Calculated properties

| Crystal | Space group | Case | experiment | Theory | Remark | Result |
|---|---|---|---|---|---|---|
| Mn2AlSi2 | P-3m1 | - | - | HSE06 | not the ground state | calculated band gap 0.00 eV |
| rubidium hexafluororuthenate(V) (RbRuF$_6$) | R-3m | - | - | PBEsol | - | formation energy from the elements -2.15 eV/atom |
| Ba$_2$CdSeO$_6$ | Fm-3m | - | - | PET-OMAD-S (machine-learned potential) | - | softest optical mode frequency at q = 0 (negative if unstable) 59.42 cm-1 |
| SnSO | P2$_1$2$_1$2 | cell parameters taken from PbSO | - | rVV10 | - | electronic density of states near the Fermi level (within about 0.4 eV) 0.124 states/eV per atom |
| Cs$_4$BeBi$_2$ | R-3m | - | - | LAK | - | average electron effective mass 0.26 m0 |
| hexagonal WSi2 | P6222 | - | WSi2 (I4/mmm): highest zone-centre phonon 450 cm⁻¹ (film, Raman scattering) | N12 | without LO-TO splitting | highest optical phonon frequency at Γ 421 cm-1 |
| Sc$_2$Co$_3$Ga | R-3m | under 5 GPa | - | optPBE-vdW | without LO-TO splitting | highest optical phonon frequency at Γ 358 cm-1 |
| ZnCdO$_2$ | P4/mmm | +3.6% strain along [001], no Poisson relaxation | - | PBEsol+U | - | electronic density of states near the Fermi level (within about 0.2 eV) 0.078 states/eV per atom; strain energy 8.997 meV/atom; uniaxial stress σ (positive in tension) 6.984 GPa |